Calculated properties

[r2SCAN meta-GGA] B3 AlP, (110) facet, 5.8 Å thin film: ionization potential = 5.79 eV
[r2SCAN+D3(BJ)] monoclinic SSeSn (P2_1/m, no. 11), 2D sheet, 1-layer: ionization potential = 6.47 eV
[DFT (PBEsol)] monoclinic HfO4Sn (P2_1/c, no. 14), (010) facet, 4.8 Å thin film: ionization potential = 7.77 eV
[HSE06@PBE] trigonal Ca2S3SeZn2 (P3m1, no. 156), (11-20) facet, 4.2 Å thin film: ionization potential = 6.34 eV
[DFT (PBE)] orthorhombic O2Ti (Pnma, no. 62), (001) facet, 4.5 Å thin film: ionization potential = 6.38 eV; vs experimental value: O2Ti (P42/mnm): ionisation energy = 7.36 eV (single crystal, (001) face, photoelectron spectroscopy)
[DFT-LDA] rhombohedral GeSSeSn (R3m, no. 160), (11-20) facet, 6.0 Å thin film: ionization potential = 4.66 eV
[HSE06@PBE] tetragonal Bi2O2S (I4/mmm, no. 139), (101) facet, 11.1 Å thin film: ionization potential = 5.43 eV
[PBE0@PBE] tetragonal Ba4In2S5Te2 (P4/mbm, no. 127), (100) facet, 4.2 Å thin film: ionization potential = 5.53 eV
[r2SCAN meta-GGA] rock-salt SrSe (Fm-3m), (110) surface, 6.6 Å film: ionization potential = 3.90 eV
[DFT (PBE)] InSb-I, (110) facet, 14.1 Å thin film: ionization potential = 4.51 eV; vs experimental value: ionisation energy = 4.77 eV (single crystal, (110) face, photoelectric threshold)
[HSE06 hybrid DFT] triclinic BrMoTe4 (P-1, no. 2), 2D sheet, 1-layer: ionization potential = 5.57 eV
[r2SCAN meta-GGA] orthorhombic Ag2BaS4Sn (I222, no. 23), (010) facet, 10.7 Å thin film: ionization potential = 5.60 eV
[r2SCAN meta-GGA] Rb4PdPtC4 (C2/m), (010) surface, 10.7 Å film: ionization potential = 2.13 eV
[HSE06@PBE] monoclinic ordered Zr0.5Hf0.5O2 (P2_1/m, no. 11), (010) facet, 6.9 Å thin film: ionization potential = 8.06 eV
[HSEsol] trigonal ordered In0.5Ga0.5Sb (P3m1, no. 156), (11-20) facet, 4.5 Å thin film: ionization potential = 5.51 eV
[DFT (PBE)] trigonal ordered Sn0.5Ge0.25Si0.25 (P3m1, no. 156), (11-20) facet, 8.6-Å-thick slab passivated with hydrogen: ionization potential = 4.59 eV
[DFT (PBEsol)] monoclinic GeN2Zn (P2_1/c, no. 14), (010) facet, 12.7 Å thin film: ionization potential = 5.87 eV
[DFT (PBEsol)] rhombohedral AsIn5PSb3 (R3m, no. 160), (11-20) facet, 4.5 Å thin film: ionization potential = 4.98 eV
[r2SCAN meta-GGA] Ge4SSe2Te, 2D sheet: ionization potential = 4.58 eV
[DFT (PBE)] tetragonal O4SiZr (I-4m2, no. 119), (100) facet, 5.6 Å thin film: ionization potential = 5.86 eV
[DFT (PBEsol)] Te5Zr, V(Te)^0 center (next to 1 Te and 2 Zr) in a sheet, supercell of 36 atoms (remark: doubtful: the k-points may have missed a band edge, or a crossing of bands): ionization potential = 4.62 eV
[r2SCAN0] trigonal AlInN3Y (P3m1, no. 156), (11-20) facet, 6.5 Å thin film: ionization potential = 4.67 eV
[DFT (PBEsol)] rhombohedral Pb5SSe2Te2 (R3m, no. 160), (010) facet, 8.8 Å thin film: ionization potential = 4.77 eV
[DFT (PBE)] rhombohedral ordered AlP0.5Sb0.5 (R3m, no. 160), (11-20) facet, 10.3 Å thin film: ionization potential = 4.81 eV
[HSE06 hybrid DFT] SnGeO4 (P2/c), (001) surface, 7.6 Å film: ionization potential = 8.57 eV
[PBEsol+D3(BJ)] hexagonal InGaO3 (P63/mmc), (10-10) surface, 8.6 Å film: ionization potential = 6.22 eV
[DFT (PBEsol)] ordered Sn0.5Si0.5O2, (100) thin film, approximately 9 Å thick, indexed in the ordered unit cell, with Se on the outermost O sites: ionization potential = 5.21 eV
[PW91] trigonal AlBN2 (P3m1, no. 156), (11-20) facet, 4.3 Å thin film: ionization potential = 4.96 eV
[r2SCAN meta-GGA] monoclinic MgO3Ti (C2/m, no. 12), (001) facet, 12.7 Å thin film: ionization potential = 6.84 eV
[revPBE] monoclinic Li2O3Ti (C2/c, no. 15), (010) facet, 8.6 Å thin film: ionization potential = 6.20 eV
[r2SCAN meta-GGA] monoclinic Cd2MgSeTe2 (Cm, no. 8), (010) facet, 6.7 Å thin film: ionization potential = 5.81 eV
[WC] CdSe, (10-10) film, about 11 Å thick: ionization potential = 5.75 eV